Computed values

Cs₃MnF₅ (space group P4/mbm, No. 127)
functional: PBE+U
magnetization M: 0.6 μB/atom

MgLu4Pd2Zn (space group R-3m)
functional: MACE-MPA-0 (machine-learned potential)
elastic tensor component C44: 23.80 GPa

cubic GeSe
functional: BLYP
calculated lowest direct band-gap energy E_dir: 0.361 eV
observed: GeSe (Pnma): smallest direct gap 1.15 eV (single crystal, room-temperature absorption)

ScNi₅ (space group P6/mmm, No. 191)
functional: LDA
magnetization M: 0.0 μB/atom

Ca₂BiNbO₆ (space group Pmm2, No. 25)
functional: rVV10
calculated lowest direct band-gap energy E_dir: 1.917 eV

NaZnAs (space group P4/nmm, No. 129), +2.25% (001) biaxial strain
functional: PBE
volume: 22 Å^3/atom

FeHfO₃ (space group R3̄, No. 148)
functional: PBE
elastic tensor component C44: 8.29 GPa
maximum atom-resolved spin moment: 3.406 Bohr magnetons
polycrystalline Poisson's ratio ν (Hill average): 0.421

cubic perovskite SrTiO₃, +0.75% (001) biaxial strain
functional: LDA
calculated E_gap: 1.7 eV
observed: unstrained SrTiO3 (perovskite, Pm-3m): band gap 3.3 eV